Sc-Au-Ag compound Sc5AuAg4 (space group P4/mmm, No. 123) by PET-OMat-S (machine-learned potential) => elastic constant C44 41.80 GPa, Poisson's ratio (Hill average) 0.368, longitudinal speed of sound in a polycrystal 3.993 km/s, transverse speed of sound in a polycrystal 1.826 km/s, elastic Debye temperature 225.1 K
PdPt4 (space group C2/m), -1% uniaxial strain along [010] by r²SCAN => longest distance from Pd to its first shell of neighbours 2.798 Å, mean transverse strain 0.392 %
Cr-Ni-Co-Al compound CrNiCo4Al2 (space group R-3m, No. 166) by PBEsol => density of states within about 0.2 eV of the Fermi level 1.016 states/eV per atom, spin polarisation near the Fermi level 30.00 %, shear modulus (Hill average) 75.57 GPa, Young's modulus (Hill average) 202.1 GPa, elastic constant C11 374.6 GPa, elastic constant C12 149.4 GPa
SrCoNi3O8 (space group R-3m) by CHGNet 0.3.0 (machine-learned potential) => elastic constant C11 135.2 GPa, elastic constant C12 76.69 GPa, elastic constant C13 27.66 GPa, elastic constant C33 60.40 GPa, elastic constant C44 -2.52 GPa
GeHfNb2Si2Ti3 (space group Amm2, No. 38) by LAK (remark: doubtful: it includes the strain energy of another functional's geometry) => formation energy -0.7 eV per atom
Nb2CrSi6 (space group C222) by PBEsol => volume 14 Å³ per atom
C4I4S3 (space group P-1, No. 2) by PBEsol+D3(BJ) => formation energy 0.0 eV per atom
cadmium zirconium oxide CdZrO3 (space group Pnma, No. 62) by MACE-MPA-0 (machine-learned potential) => formation energy -2.5 eV per atom
Al6As6GaN (space group Cm, No. 8), uniaxial [100] strain of +1.2% by HSE06 => calculated band gap 1.0 eV
C2N2O6S2 (space group C2/c, No. 15), under an applied pressure of 6 GPa by rVV10 => electron effective mass 2.37 electron masses
hafnium cobalt boride Hf2Co6B (space group Fm-3m, No. 225), -1.5% equibiaxial strain in (001) by PBEsol => density 11.89 g/cm³, mean distance to the nearest neighbour 2.076 Å, shortest distance from B to its first shell of neighbours 1.921 Å, longest distance from B to its first shell of neighbours 1.950 Å, strain normal to the (001) plane 1.407 %
MnFe3PtNi3 (space group Cm), +3.6% shear strain between [010] and [001] by N12 (remark: not the ground state) => density of states within about 0.2 eV of the Fermi level 1.301 states/eV per atom, spin polarisation near the Fermi level -5.10 %, largest spin moment on one atom 2.531 μB
Co3Si (space group Pm-3m), spins ferromagnetic by PBEsol => density of states within about 0.4 eV of the Fermi level 1.461 states/eV per atom, spin polarisation near the Fermi level -25.56 %, largest spin moment on one atom 0.371 μB
Ir-Ni compound IrNi5 (space group P-62m, No. 189) by PBEsol => density of states within about 0.2 eV of the Fermi level 1.608 states/eV per atom, spin polarisation near the Fermi level -52.80 %, largest spin moment on one atom 0.694 μB
C3S8 (space group P-1, No. 2), under an applied pressure of 4.5 GPa by PET-OMat-S+D3(BJ) (machine-learned potential) => volume 16 Å³ per atom; vs experimental value: C3S8 (P-1) at ambient pressure: volume = 20.98 Å³/atom (diffraction)
Mn-Rh-In compound MnRh2In (space group P4/mmm, No. 123), -1% equibiaxial strain in (001) by rMS-RPBEl => magnetic moment 1.1 μB per atom
hafnium nitride HfN (space group P6_3/mmc, No. 194), uniaxial [0001] strain of -2.25% by LDA => calculated band gap 0.0 eV; vs experimental value: unstrained HfN (Fm-3m): band gap = 0 eV (a metal, no gap)
ordered Mg0.25Cd0.25Hg0.5S (space group Pmm2, No. 25) by B3LYP => calculated band gap 1.9 eV
titanium tin sulfide TiSn2S6 (space group P-31m, No. 162) by MS2 (remark: doubtful: it includes the strain energy of another functional's geometry) => formation energy -0.8 eV per atom
strontium nickel manganese germanide SrNiMnGe2 (space group I-4m2, No. 119) by MACE-MPA-0 (machine-learned potential) => lowest optical phonon at the zone centre (negative if imaginary) 83.56 cm⁻¹
manganese germanide Mn3Ge (space group P6_3/mmc, No. 194), under an applied pressure of 12 GPa by PBEsol => volume 11 Å³ per atom
Pt-Au-In-Bi compound PtAu2InBi (space group P3m1, No. 156) by HSE06 => calculated band gap 0.0 eV
tin magnesium oxide Sn2MgO3 (space group Pmn2_1, No. 31), +1% equibiaxial strain in (001) by r²SCAN => hole mass (harmonic mean over directions) 0.606 m_e, median energy of the optical transitions 4.426 eV, energy relative to the unstrained cell 0.528 meV/atom, mean in-plane stress, positive in tension 0.597 GPa
zinc lanthanum gold telluride Zn2LaAuTe4 (space group P2/m, No. 10), under an applied pressure of 3 GPa by HSE06 => calculated band gap 0.0 eV